Computed values

zinc-blende boron nitride, under biaxial strain of -2% in the (001) plane; PBE; volume per atom 5.8 Å^3/atom [expt.: unstrained BN (F-43m): volume = 5.91 Å³/atom (diffraction)]